Calculated properties

rigid-ion Morse (force field) run on cubic SrTiO3, +2.25% strain applied along the [111] axis finished: volume = 12.2 Å³/atom; vs observed: unstrained SrTiO3 (Pm-3m): volume 11.91 Å³/atom (diffraction)
SevenNet-l3i5 (machine-learned potential) run on IrCo2 (P-3m1, #164), (0001)-plane biaxial strain: +0.8% finished: energy relative to the unstrained cell = 2.992 meV/atom, mean in-plane stress, positive in tension = 4.647 GPa